1. TlPS₃ [Immm, #71]: r²SCAN+SOC volume per atom 25.5 Å³ per atom [expt.: volume = 24.65 Å³/atom (diffraction)]
2. ZrTa₃Si₄Te₄ [I4mm, #107], +2.4% biaxial strain in the (001) plane: r²SCAN+D3(BJ)-ATM+SOC volume per atom 22.1 Å³ per atom
3. ordered Mg₀.₂₅Cd₀.₅Hg₀.₂₅Te [P4̄2m, #111], at 3 GPa: HSE06 hybrid DFT volume per atom 32.7 Å³ per atom
4. Fe2O5 [C2/m]: DFT (PBEsol) (remark: not the ground state) volume per atom 10.2 Å³ per atom
5. MgZr₂O₅ [Cmcm, #63]: r²SCAN+rVV10 volume per atom 13.4 Å³ per atom
6. LaMnGe [P4/nmm]: TM volume per atom 20.7 Å³ per atom
7. anatase titanium dioxide [I4₁/amd, #141], +2% biaxial strain in the (100) plane: GFN1-xTB (tight binding) volume per atom 10.4 Å³ per atom [expt.: unstrained TiO2 (I41/amd): volume = 12.01 Å³/atom (diffraction)]
8. Sn₂GeSi₉ [P3m1, #156], +2.4% uniaxial strain along [0001]: GFN1-xTB (tight binding) volume per atom 23.8 Å³ per atom